Computed values

Compound, Space group, Case, Method, Result, measured
Cu3BiS3, P212121, -3.6% biaxial strain in the (100) plane, DFT-PBE, cell parameter a 7.134 Å; lattice parameter b 7.443 Å; c 10.03 Å; ρ_calc 6.183 g cm⁻³; mean nearest-neighbour (NN) spacing 2.297 Å; distance from sulfur to the closest atom in its first coordination shell 2.217 Å, "Cu3BiS3 (P212121): a = 6.716, b = 7.723, c = 10.395 Å (diffraction, on the paper's own axes); unstrained Cu3BiS3 (wittichenite, P212121): density 6.19 g/cm³ (synthetic)"
WVO4, Cmmm, -, DFT-PBE, cell parameter a 6.646 Å; lattice parameter b 6.854 Å; c 2.860 Å; ρ_calc 7.615 g cm⁻³; mean nearest-neighbour (NN) spacing 1.967 Å; distance from vanadium to the closest atom in its first coordination shell 1.988 Å, -